- rutile GeO2 (P42/mnm), (100) surface, 17.7 Å film: PBE+D3(BJ) (remark: doubtful: it includes the strain energy of another functional's geometry) surface formation energy 1.14 J/m^2
- monoclinic MgSc2GeO6 (P21/c), (010) face, 5.3 Å thick film: r²SCAN surface formation energy 1.47 J/m^2
- trigonal TiMoS2Se2 (P3m1), S-site F (next to 3 Mo), 1 out of 8: rVV10 cell parameter a 3.350 Å, c lattice constant 12.45 Å, mean dopant–neighbour distance over the 3 closest atoms 2.298 Å, relative change in volume per atom -1.768 %
- AlB2-type chromium diboride: PBE computed band-gap energy 0.00 eV; vs measured: band gap 0 eV (a metal, no gap)
- orthorhombic WTaSi4 (Cmmm), (100) face, 9.2 Å thick film: LDA electronic density of states near the Fermi level (within about 0.2 eV) 0.539 states/eV per atom
- monoclinic HfZr2Ti2N5 (Cm): r2SCAN+D3(BJ)-ATM electronic density of states near the Fermi level (within about 0.4 eV) 0.366 states/eV per atom
- Pt7Au (Fm-3m): r²SCAN mean atomic volume 15.5 Å³/atom
- orthorhombic CdZnSeS (Pmm2), S-site P, 1 out of 8: PBE ΔE_sub 2.10 eV
- rhombohedral BeSnAs2 (R3m), (11-20) face, 5.9 Å thick film: LDA vacuum work function 5.42 eV
- CoNiSi4 (R-3m), (11-20) surface, 9.4 Å film: rev-vdW-DF2 vacuum work function 5.16 eV
- TiVO4 (P-421m), (100) surface, 6.9 Å film: PBE average nearest-neighbor distance ⟨d_NN⟩ 1.836 Å, film thickness t from the outermost nuclear positions 6.542 Å, minimum interatomic distance 1.750 Å
- Sr4Al6O13 (I-43m): SevenNet-l3i5 (machine-learned potential) K_0 85 GPa
- zinc-blende gallium antimonide, (110) face, 6.6 Å thick film: PBE+D3(BJ) ionisation energy 4.60 eV; vs measured: ionisation energy 4.91 eV ((110) face)
- tetragonal Cs2AgInClF5 (I4mm): r²SCAN average electron effective mass 0.45 m0
- rhombohedral Mg3ZnO4 (R-3m), (11-20) face, 7.5 Å thick film: PBEsol surface formation energy 2.12 J/m^2
- orthorhombic HfTiNb2N4 (Pmm2), neutral N vacancy (next to 2 Hf, 2 Nb and 2 Ti), 32-atom supercell, elemental reference states: PET-OMat-S (machine-learned potential) ΔE_f 2.73 eV